DFT results

Li4NCl (R-3m)
functional: DD-r2SCANH
calculated band gap: 3.94 eV

AgNa2As (Cmcm, orthorhombic)
functional: r2SCAN+rVV10
volume: 22.3 Å³/atom
measured: AgNa2As (C2221): volume = 22.60 Å³/atom (diffraction)

RbCrCl3 (C2/c)
functional: DFT (PBE)
largest atomic moment: 3.29 μB
magnetisation: 0.00 T
lead of parallel spins over the best other order: -56 meV per magnetic atom

MnK2I4 (I-42m, tetragonal)
functional: r2SCAN+U
volume: 59.7 Å³/atom

Ni3Rb2O4 (Fddd, orthorhombic)
functional: HSE06 hybrid DFT
calculated least direct gap: 3.74 eV

KF·2H2O (Pmc21, orthorhombic)
functional: r2SCAN+rVV10
formation energy: -1.55 eV/atom
measured: formation enthalpy = -1159 kJ/mol for KF(H2O)2 (orthorhombic, 298 K)

rhodium oxyhydroxide (Pnnm, orthorhombic)
functional: r2SCAN+D4
formation energy: -1.04 eV/atom

VCoO4 (C2/m, monoclinic)
functional: r2SCAN+U+rVV10
formation energy: -1.79 eV/atom

Mn2NaHS2 (I4mm, tetragonal)
functional: r2SCAN meta-GGA
net magnetic moment: 0.00 μB/atom

AlAuBaSi2 (Imm2, orthorhombic)
functional: r2SCAN meta-GGA
density: 6.54 g/cm³
energy above competing phases: 99 meV/atom
states at Fermi level: 0.28 per eV per atom

manganese sulfate (Pnma, orthorhombic)
functional: r2SCAN+U
volume: 12.7 Å³/atom
measured: MnSO4 (Cmcm): volume = 12.09 Å³/atom (diffraction)

α-Ga4GeO8
functional: DFT (PBE)
calculated least direct gap: 2.05 eV